DFT results

DFT-PBE run on trigonal ordered PtSe0.25S1.75 (space group P3m1, No. 156), atomically thin sheet, 1L nanosheet (remark: doubtful) finished: electron affinity χ = 4.63 eV
DFT-PBE run on orthorhombic ZrSnS4 (space group Imma, No. 74), (110)-oriented surface, 10.2-Å-thick slab finished: theoretical lowest direct bandgap = 1.213 eV
PET-OMAD-S (machine-learned potential) run on tetragonal KZnBi (space group P4/nmm, No. 129), point defect Bi_Zn^{0}, vs. pure elements, 24 atoms/cell finished: defect formation energy = 0.59 eV
DFT-PBE run on tetragonal PdNiGe (space group P4/nmm, No. 129), (100)-oriented surface, 3.6-Å-thick slab finished: work function φ = 4.72 eV
PBE+D3(BJ) run on hexagonal gallium monosulfide finished: cell volume per atom = 21.8 Å³/atom; vs experiment: volume = 21.57 Å³/atom (diffraction)
DFT-PBE run on trigonal ordered In0.5Ga0.5Bi (space group P3m1, No. 156), (11-20)-oriented surface, 6.9-Å-thick slab finished: electron affinity χ = 3.94 eV
DFT (r2SCAN) run on tetragonal ZrTi3VN5 (space group I4mm, No. 107), (110)-oriented surface, 4.3-Å-thick slab finished: near-Fermi-level density of states (DOS, window half-width ≈ 0.2 eV) = 0.489 states/eV per atom, near-E_F spin polarization = 4.03 %, maximum local spin moment = 1.375 μB
DFT-PBEsol run on HfSnS4 (space group Imma) finished: effective mass of electrons = 0.26 m0
PET-MAD-S 1.6 (machine-learned potential) run on trigonal dipalladium silicide (space group P31m, No. 157), point defect V_Si^{0} (site 1 of 2), in the silicon-rich limit, using a cell of 27 atoms finished: defect formation energy = 1.92 eV
DFT-PBE run on cubic ordered Ta0.875Nb0.125 (space group Im-3m, No. 229), point defect V_Nb^{0}, 32-atom supercell finished: near-Fermi-level density of states (DOS, window half-width ≈ 0.4 eV) = 1.236 states/eV per atom
DFT (r2SCAN) run on rhombohedral cadmium hafnate (space group R3c, No. 161) (remark: doubtful: it includes the strain energy of another functional's geometry) finished: formation energy per atom = -2.85 eV per atom
DFT (r2SCAN) run on trigonal SrCdSnH2 (space group P3m1, No. 156), (11-20)-oriented surface, 11.9-Å-thick slab finished: ionization potential (IP) = 4.29 eV